First-principles data

We ran r2SCANh on Sn3ZrSSe7 (Cm) and found that its calculated band gap is 0.7 eV. We ran PBEsol+D3 on Ag3PS4 (I-42m) ((001)-plane biaxial strain: -2%) and found that its calculated band gap is 1.2 eV. Experiment gives unstrained Ag3PS4 (Pmn21) an optical gap of 2.43 eV (at room temperature, by diffuse reflectance).